First-principles data

SnGeSeTe (P4mm, no. 99) by LDA (remark: doubtful: the gap is so narrow that the bands may be crossed or inverted) → computed smallest direct gap 0.152 eV
TiGeO4 (Cmmm) by GW (G0W0 from PBE) → computed smallest direct gap 2.780 eV
AlGa₂N₃ (P3m1, no. 156), +3% isotropic strain within the (0001) plane by HSE06@PBE → computed smallest direct gap 3.169 eV; vs measured: AlGa2N3 (alloy, P63mc): band gap = 4.09 eV (film, photoluminescence peak)
CdBeO₂ (P3m1, no. 156), keeping the BeZnO₂ lattice by PBEsol → computed smallest direct gap 1.101 eV
Pb2WO5 (C2/m) by PBE0@PBE → computed smallest direct gap 5.065 eV; vs measured: Pb2WO5 (C2/c): band gap = 3.4 eV (powder, UV/Vis reflectance edge)
Zn₃CaO₄ (Pm, no. 6) by HSEsol → computed smallest direct gap 2.794 eV
TiZrSrBaO₆ (Pmm2, no. 25) by TASK → computed smallest direct gap 3.409 eV
K2PdC2 (P-3m1), on the lattice of Rb2PdC2 by HSE06@PBE → computed smallest direct gap 2.208 eV; vs measured: unstrained K2PdC2 (P-3m1): smallest direct gap = 2.55 eV (powder, diffuse reflectance)
GaN, +0.75% isotropic strain within the (0001) plane by HSE06@PBE → computed smallest direct gap 3.128 eV; vs measured: unstrained GaN (P63mc): band gap = 3.4 eV (bulk)
Ti₃SrBa₂O₉ (P4/mmm, no. 123) by PBEsol → computed smallest direct gap 1.925 eV
TaLaO₂S₂ (R-3m, no. 166), keeping the ErTaO₂S₂ lattice by r²SCAN → computed smallest direct gap 1.342 eV
InAlPSb (Pmm2), -0.75% biaxial strain in the (010) plane by PBE+D3(BJ) → computed smallest direct gap 0.230 eV
YTaO4 (P-4m2) by GW (G0W0 from PBEsol) → computed smallest direct gap 4.347 eV; vs measured: YTaO4 (C2/c): band gap = 5.0 eV (transmittance)
PtZrS₂Se₂, two-dimensional (2D) nanosheet, uniaxial strain of +1.5% in the sheet plane, transverse to the shortest primitive vector by HSE06@PBE → computed smallest direct gap 1.564 eV
LiGaBr4 (Cmmm), on the lattice of LiAlBr4 by LDA (VWN) → computed smallest direct gap 1.033 eV
AgYO2 (P63/mmc), -0.5% biaxial strain in the (11-20) plane by PBE → computed smallest direct gap 2.985 eV
SnSi₄Ge₅ (I-4, no. 82), ε_[100] = +2%, uniaxial by AM05 → computed smallest direct gap 0.973 eV
Zr₂HfGeO₈ (P-4m2, no. 115) by PBE → computed smallest direct gap 0.994 eV
AlB₃P₄ (P-43m, no. 215), +1.5% strain along [111], no Poisson relaxation by B3PW91 → computed smallest direct gap 2.202 eV
HgAg₂I₄ (I-4, no. 82), +1.2% isotropic strain within the (001) plane by HSE06@PBE → computed smallest direct gap 2.172 eV; vs measured: HgAg2I4 (I-4): band gap = 2.45 eV (nanostructure, diffuse reflectance)
Bi₂LaO₄Cl (P4/mmm, no. 123) by HSE06 → computed smallest direct gap 2.652 eV; vs measured: Bi2LaO4Cl (P21/c): band gap = 2.79 eV (powder, optical absorption edge)
Sn₂GeSi₃N₈ (Pm, no. 6), ε_[001] = -3.6%, uniaxial by HSE06@PBE → computed smallest direct gap 3.258 eV
AlGa₃N₄ (Amm2, no. 38) by PBE → computed smallest direct gap 2.250 eV; vs measured: AlGa3N4 (alloy, P63mc): band gap = 3.95 eV (film, 106 nm, 300 K, spectroscopic ellipsometry)
SnO₂ (Pbca, no. 61) by HSEsol → computed smallest direct gap 2.528 eV; vs measured: SnO2 (rutile, P42/mnm): band gap = 3.6 eV (single crystal)